{"compound": "defect chalcopyrite cadmium gallium sulfide", "space_group": "I-4, #82", "method": "GW (G0W0 from r2SCAN)", "computed VBM–CBM gap [eV]": 3.78, "experiment": "band gap 3.58 eV (300 K)"}
{"compound": "AsNaS2", "space_group": "C2/c, #15", "method": "DFT-r2SCAN", "K_0 [GPa]": 27}
{"compound": "KLa3NiPtTe3", "space_group": "P-3m1", "method": "r2SCAN+D4", "atomic volume [A^3/atom]": 31.1}
{"compound": "AgMo3O10", "space_group": "P2/c", "method": "r2SCAN+U", "magnetic moment [μB/atom]": 0.00}